Simulation summary

We ran r2SCAN+rVV10 on orthorhombic Mn₃Cs₂Te₄ [#72] and found that its volume per atom is 35 Å^3/atom. As measured, Mn3Cs2Te4 (Ibam) has a volume of 35.18 Å³/atom (108 K, diffraction).

When orthorhombic lithium carbonate [#36] is calculated with r2SCAN0, the volume per atom is 9 Å^3/atom. In the lab, Li2CO3 (C2/c) shows a volume of 9.74 Å³/atom (diffraction).

We ran r2SCAN on tetragonal TaCuBa₃N₄ [#129] and found that its volume per atom is 20 Å^3/atom.

When orthorhombic Mo₂TmCsO₈ [#49] is calculated with r2SCAN, the volume per atom is 16 Å^3/atom.

We ran r2SCAN on orthorhombic AuYb [#63] and found that its volume per atom is 24 Å^3/atom. In experiments on AuYb (Pm-3m), the volume is 22.62 Å³/atom (diffraction).

We ran r2SCAN on Mg2CrN3 [Cmc21] and found that its volume per atom is 12 Å^3/atom.

We ran vdW-DF-cx on tetragonal AgKSe [#129] and found that its volume per atom is 25 Å^3/atom. Experimentally, it has a volume of 25.84 Å³/atom (diffraction).

When tetragonal IrRuCrO₆ [#102] is calculated with r2SCAN, the volume per atom is 10 Å^3/atom.

We ran r2SCAN+U on triclinic CrAlF₅ [#2] and found that its volume per atom is 13 Å^3/atom.

We ran r2SCAN on monoclinic Ni₃Li₂F₁₂ [#3] and found that its volume per atom is 11 Å^3/atom.

We ran HSE06 on NaHgP [P63/mmc] and found that its volume per atom is 23 Å^3/atom.

When Rb3CuF5 [I4/mcm] is calculated with r2SCAN, the volume per atom is 19 Å^3/atom.

When orthorhombic Sc₂LiSbO₆ [#31] is calculated with r2SCAN, the volume per atom is 12 Å^3/atom.

When trigonal Eu₂BrF₃ [#164] is calculated with r2SCAN, the volume per atom is 18 Å^3/atom.

We ran r2SCAN on cubic thallium(I) iodide and found that its volume per atom is 38 Å^3/atom. As measured, TlI (Pm-3m) has a volume of 36.99 Å³/atom (diffraction).

When orthorhombic ScGdGe [#62] is calculated with r2SCAN, the volume per atom is 23 Å^3/atom.

We ran PBE on Ca2AlNbO6 [P21/c] and found that its volume per atom is 11 Å^3/atom.

When monoclinic RuPSe [#14] is calculated with r2SCAN, the volume per atom is 16 Å^3/atom.

When monoclinic HfNaI₅ [#12] is calculated with r2SCAN, the volume per atom is 42 Å^3/atom.

We ran r2SCAN on monoclinic MoSeO₅ [#8] and found that its volume per atom is 17 Å^3/atom.

We ran r2SCAN+U on FeSbOF6 [Imma] and found that its volume per atom is 16 Å^3/atom.

We ran r2SCAN on tetragonal Pt₂LaSi₂ [#139] and found that its volume per atom is 18 Å^3/atom.

We ran r2SCAN on monoclinic Hf₃BN [#11] and found that its volume per atom is 14 Å^3/atom.

When TlCdCl3 [Pm-3m] is calculated with r2SCAN+rVV10, the volume per atom is 27 Å^3/atom. Experiment gives TlCdCl3 (Pnma) a volume of 26.44 Å³/atom (diffraction).

When tetragonal PtLaI [#129] is calculated with PBE, the volume per atom is 33 Å^3/atom.

When tetragonal AlCo₄Fe₂Li [#123] is calculated with r2SCAN, the volume per atom is 11 Å^3/atom.

When orthorhombic RuLa₂Sr [#62] is calculated with r2SCAN, the volume per atom is 35 Å^3/atom.

We ran PBE on tetragonal Os₂LiP₂ [#139] and found that its volume per atom is 15 Å^3/atom.

When tetragonal PtIrMn₂ [#139] is calculated with r2SCAN, the volume per atom is 14 Å^3/atom.

We ran HSEsol on anti-La2O3-type Mg₃Sb₂ and found that its volume per atom is 26 Å^3/atom. Measurements on Mg3Sb2 (P-3m1) find a volume of 26.18 Å³/atom (diffraction).

We ran r2SCAN on Sr3CrRh2O9 [P4/mmm] and found that its volume per atom is 12 Å^3/atom.

We ran r2SCAN on Zn3H2Cl4 [C2] and found that its volume per atom is 21 Å^3/atom.